crystal; space group; system; measured; functional; remark; result
Nd2CrN2S; Pmmn; -; -; r²SCAN; -; "density 6.60 g/cm³; energy above competing phases 65 meV/atom; states at Fermi level 0.18 per eV per atom"
ordered Sr0.5Ca0.5NbO3; Pmc21; -; -; r²SCAN; -; volume 12.7 Å³ per atom
KFeF4; P-6m2; -; KFeF4 (Pmn21): volume = 15.11 Å³/atom (diffraction); r2SCAN+U; -; volume 22.7 Å³ per atom
YRuB3; Cmcm; no spin; -; GGA-PBE; -; volume 11.3 Å³ per atom
USbTe; P4/nmm; -; -; r2SCAN+rVV10; -; bulk modulus 66 GPa
epsilon-HfH2; -; -; -; r2SCAN, from the elastic constants; -; "longitudinal sound speed of a polycrystal 4.01 km/s; shear sound speed of a polycrystal 1.45 km/s; Debye temperature from the elastic constants 234 K"
breathing pyrochlore LiInCr4O8; -; -; -; r²SCAN; -; "density 5.10 g/cm³; energy above competing phases 3 meV/atom; cohesive energy 5.23 eV/atom"
BaPbO2; Cc; -; -; rev-vdW-DF2; -; formation energy -2.02 eV per atom
Cs2CaMgF6; Fm-3m; -; -; r2SCAN+rVV10; -; magnetic moment 0.00 μB per atom
CoO(OH); Pmn21; -; -; r²SCAN; -; formation energy -1.23 eV per atom
MnPtF6; C2/m; -; MnPtF6 (R-3): volume = 13.30 Å³/atom (diffraction); r²SCAN; -; volume 25.4 Å³ per atom
Y2TeI4; P21/m; -; -; r2SCAN+D4; the crystal is unstable; energy to give off solid I 0.88 eV per atom
Na3In2Bi2Sb; Cmcm; -; -; r2SCAN+rVV10; -; volume 30.9 Å³ per atom
GeAs2O4F2; C2/c; -; -; GGA-PBE; -; computed least direct gap 4.73 eV
Ga(OH)3; Cc; -; -; r2SCAN+U+rVV10; -; volume 7.1 Å³ per atom
Ca2MnO3; C2/m; -; -; r2SCAN+U; -; "density 3.96 g/cm³; energy above competing phases 23 meV/atom"